First-principles data

[DFT (PBEsol)] HfSiO4 in C2/m: volume = 12.0 Å³ per atom [expt.: HfSiO4 (I41/amd): volume 10.73 Å³/atom (diffraction)]
[DFT (PBE)] SrCaHfZrO6 in F-43m: volume = 14.2 Å³ per atom
[PET-OMAD-S+D3(BJ) (machine-learned potential)] ordered MoS0.5Se1.5 in P3m1: volume = 18.0 Å³ per atom
[r2SCAN meta-GGA] Ba2SrTi3O9 in P4/mmm, under uniaxial strain of +1% in the [001] direction: volume = 12.5 Å³ per atom